Sn2P2S6 (Pc): theory against experiment

Polarization: calculated: r²SCAN 35.2 μC/cm²; r2SCAN+rVV10, at 0 K, by one route 30.3 μC/cm² | experiment: 15 μC/cm² (spontaneous polarisation, ferroelectric, single crystal, 293 K, optical hysteresis loop)
Density: calculated: LDA 3.53 g/cm³; r²SCAN 3.31 g/cm³; GGA-PBE 3.22 g/cm³; r2SCAN+rVV10 3.5 g/cm³ | experiment: 3.54 g/cm³ (298 K); 3.574 g/cm³ (monoclinic, single crystal, calculated from X-ray cell); 3.56 g/cm³
Lattice thermal conductivity at 300 K: calculated: r2SCAN+rVV10 0.67 W/(m K) | experiment: 0.5 W/(m K) (thermal conductivity, single crystal, 298 K, component along Cartesian axis 1)
Volume: calculated: revPBE+D3 21.37 Å³/atom; r²SCAN 24.68 Å³/atom; BEEF-vdW 25.97 Å³/atom; OFR2 23.21 Å³/atom; GGA-PBE 25.37 Å³/atom; MS2 23.76 Å³/atom; LDA 21.1 Å³/atom; AM05 23.74 Å³/atom; GGA-PBEsol 22.21 Å³/atom; vdW-DF-cx 22.16 Å³/atom; vdW-DF3-opt2 22.67 Å³/atom; optB86b-vdW 22.8 Å³/atom; rVV10 23.64 Å³/atom; rev-vdW-DF2 22.94 Å³/atom | experiment: 22.86 Å³/atom (diffraction)
Static dielectric constant: calculated: r²SCAN 23.8 | experiment: 300 (ferroelectric, single crystal, along x-axis, 298 K, eps11, at 1 kHz, brown crystal); 230 (ferroelectric, single crystal, along x-axis, 298 K, eps11, at 1 kHz, nominally pure yellow crystal)